| Formula | Space group | System | Method | Remark | net magnetization [μB per atom] | lab value |
|---|---|---|---|---|---|---|
| Heusler VMn$_{2}$Al | - | - | DFT-PBE | doubtful | 0.5 | net moment 0.485 μB/atom (at 5 K, by magnetisation measurements) |
| MoVS$_{3}$Te | P3m1, #156 | +1.2% (0001) biaxial strain | PBE+D3(BJ) | - | 0.1 | - |
| PrRu₃C₂ | P6/mmm | - | DFT (LDA) | - | 0.3 | - |
| Ni$_{2}$ZnNb$_{2}$O$_{8}$ | C2/c, #15 | - | DFT (r2SCAN) | - | 0.0 | - |